First-principles data

ZnAu₂PtSc₄ (112̄0) (space group R3̄m, No. 166) (t_film = 11.7 Å) was studied in vdW-DF2 (remark: doubtful: it includes the strain energy of another functional's geometry), where its surface energy per unit area equals 0.96 J/m².

Within DFT-LDA, the (11-20) surface of InAl3As3Sb (space group P3m1) (4.2 Å film) (remark: doubtful: it includes the strain energy of another functional's geometry) is found to have a surface energy per unit area of 0.62 J/m².

NiV2O6 (space group Amm2) was studied in GGA-PBEsol, where its maximum local spin moment equals 1.493 μB.

Sc6PAs5 (space group C2/m) was studied in HISS, where its theoretical bandgap energy equals 0.00 eV.

The point defect Zr(Hf) (site 2 of 2) in ordered Hf₀.₇₅Ti₀.₂₅N (space group Cmmm, No. 65) (doped with 16.7% zirconium) was studied in SCAN, where its density of states within about 0.4 eV of the Fermi energy equals 0.343 states/eV per atom.

Within MACE-MPA-0 (machine-learned potential), Mo substituting for Pt in PtTe (space group R-3m) (1 in 14) (remark: doubtful: it includes the strain energy of another functional's geometry) is found to have an energy of substitution of 1.22 eV.

Within rVV10, the point defect Zr(Hf) in HfSe₃ (space group P2₁/m, No. 11) (substitution level 1/8) is found to have a density of states within about 0.4 eV of the Fermi energy of 0.137 states/eV per atom.

A sheet of As2S2Se (space group P21/c) (1 layer) was studied in r2SCAN+D3(BJ), where its CBM depth below vacuum equals 3.52 eV.

Within GW (G₀W₀@r2SCAN), ordered In₀.₂Ga₀.₈Sb (space group Imm2, No. 44) is found to have a theoretical bandgap energy of 0.73 eV.

The point defect Al(Hg) (next to 2 Se and 2 Te) in Hg₃MgSe₂Te₂ (space group Pmm2, No. 25) (substitution level 1/12) was studied in r²SCAN, where its energy of substitution equals -0.71 eV.

Ba4Au3 (space group C2/m) was studied in PBEsol+D3(BJ), where its density of states within about 0.4 eV of the Fermi energy equals 0.701 states/eV per atom.

Within HSE, Mo₂Ta₅ (100) (space group I4/mmm, No. 139) (t_film = 8.1 Å) is found to have a workfunction of 3.83 eV.

Within r²SCAN, SrLa2CuAg5 (space group Amm2) is found to have a density of states within about 0.4 eV of the Fermi energy of 0.622 states/eV per atom and an excess enthalpy over a mechanical mixture of P6/mmm SrLa₂Cu₆ and P6/mmm SrLa₂Ag₆ of 9.191 meV per atom.

Within r2SCAN+D3(BJ)-ATM, a neutral S vacancy (site 2 of 3) in CdZn3S3Se (space group Pmm2) (32-atom cell, from the pure elements) is found to have a defect formation energy of 3.22 eV.

The neutral point defect v(Ta) (site 1 of 2) in NbTa₂HfC₄ (space group Pmm2, No. 25) (32-atom supercell) was studied in HSE (remark: doubtful), where its density of states within about 0.4 eV of the Fermi energy equals 0.199 states/eV per atom.

Within DFT-LDA, an atomically thin sheet of MoTaS₂Se₂ (space group P2/m, No. 10) (layer count 2) is found to have a workfunction of 5.74 eV.

Within GGA-PBEsol, Ca₂GeP₂ (space group Cmc2₁, No. 36) (remark: without LO-TO splitting) is found to have a highest Γ-point phonon frequency of 330 cm^-1.

The neutral point defect Nᵢ in Ti₅Si (space group R32, No. 155) (24-atom supercell) was studied in r²SCAN, where its density of states within about 0.4 eV of the Fermi energy equals 0.899 states/eV per atom.

Within HSE, Au₅Ta (110) (space group C2/m, No. 12) (t_film = 11.1 Å) is found to have a workfunction of 4.94 eV.

InCu₆Au (space group P6̄m2, No. 187) was studied in SCAN+rVV10, where its density of states within about 0.4 eV of the Fermi energy equals 0.264 states/eV per atom.

A neutral B vacancy (site 2 of 2) in Cd5B3O9Cl (space group Cm) (36-atom cell, from the pure elements) was studied in r²SCAN, where its defect formation energy equals 8.79 eV.

Within r²SCAN, Zn₄Ag (101) (space group I4/mmm, No. 139) (t_film = 8.2 Å) is found to have an average nearest-neighbor distance of 2.614 Å, a vertical distance between the film's topmost and bottommost nuclei of 8.290 Å and a separation of the closest pair of atoms of 2.563 Å.

Within r2SCAN0, the point defect Te(In) in InYO₃ (space group P6₃cm, No. 185) (substitution level 1/6) (remark: doubtful: a missing or small moment may come from starting with too little spin, or none) is found to have a theoretical largest eigenvalue gap in the neighborhood of the Fermi level of 1.495 eV, a theoretical energy gap between occupied and unoccupied states of 0.000 eV, a total spin magnetic moment of the cell of 0.000 μB and a maximum local spin moment of 0.000 μB. In experiments on undoped InYO3 (P63cm), the band gap is 3.8 eV (powder, diffuse reflectance edge).

Rh₂MnSc (space group Fm3̄m, No. 225) was studied in r²SCAN, where its net magnetic moment μ equals 1.11 μB/atom.

PdSi₂ (space group Pnnm, No. 58) was studied in r²SCAN, where its volume equals 15.8 Å³/atom.

Within r2SCAN-L, a neutral Ru vacancy (next to 1 C and 2 N) in Mo2Ru2CN (space group Pm) (36-atom cell) is found to have a density of states within about 0.4 eV of the Fermi energy of 0.634 states/eV per atom.

Within SCAN0, Ga₃Sc₂YN₆ (space group C2/m, No. 12) is found to have a theoretical largest eigenvalue gap in the neighborhood of the Fermi level of 3.645 eV and a theoretical energy gap between occupied and unoccupied states of 3.645 eV.

Pb₃Sn (space group I4̄2d, No. 122) was studied in HSE (remark: doubtful: the cell and its end members may not have kept one structure), where its alloy formation energy referenced to the I41/amd phases of tin and lead equals 2.932 meV per atom.

Within r2SCAN+SOC, Nb₂ZrC₂ (100) (space group Immm, No. 71) (t_film = 8.1 Å) is found to have a surface energy per unit area of 3.27 J/m².

Within r2SCAN+SOC, SnZrHf (101̄0) (space group P6̄2m, No. 189) (t_film = 20.0 Å) (remark: doubtful: it includes the strain energy of another functional's geometry) is found to have a surface energy per unit area of 1.91 J/m².

The (100) surface of LaCo2AsN (space group Cmcm) (3.7 Å film) was studied in PET-OMat-S (machine-learned potential), where its surface energy per unit area equals 1.18 J/m².

Within r²SCAN, Hg substituting for Zn in Zr2Cu2Zn (space group P4/mbm) (1 in 6) is found to have a density of states within about 0.4 eV of the Fermi energy of 0.817 states/eV per atom.